- orthorhombic ordered Sr0.5Ca0.5Au [No. 38]: PET-OMat-S (machine-learned potential) volume per atom 28.1 Å3/atom
- orthorhombic Hf2MoN [No. 71]: r²SCAN+SOC volume per atom 16.1 Å3/atom
- antiperovskite La3InO [Pm-3m]: SevenNet-l3i5 (machine-learned potential) volume per atom 26.8 Å3/atom
- FeB-type TiSi [Pnma], -0.8% biaxial strain in the (100) plane: PBEsol volume per atom 14.4 Å3/atom
- tetragonal Nb4CuAg [No. 99]: PET-OMAD-S (machine-learned potential) volume per atom 16.5 Å3/atom
- tetragonal ScZrRh2 [No. 123]: PBEsol volume per atom 16.7 Å3/atom
- hexagonal Al5Si [No. 189]: MS0 volume per atom 16.1 Å3/atom
- tetragonal YSbO2F2 [No. 115]: r²SCAN volume per atom 13.6 Å3/atom
- orthorhombic BaAg2SnS4 [No. 23]: optB88-vdW volume per atom 26.0 Å3/atom; vs lab value: volume = 24.78 Å³/atom (diffraction)
- trigonal Hg5MnSe2Te4 [No. 156]: r²SCAN (remark: not the ground state) volume per atom 32.9 Å3/atom
- C40 NbSi2 [No. 181]: MS-PBEl volume per atom 14.5 Å3/atom; vs lab value: volume = 14.60 Å³/atom (diffraction)
- Nb2TaMo [C2/m]: r²SCAN volume per atom 17.3 Å3/atom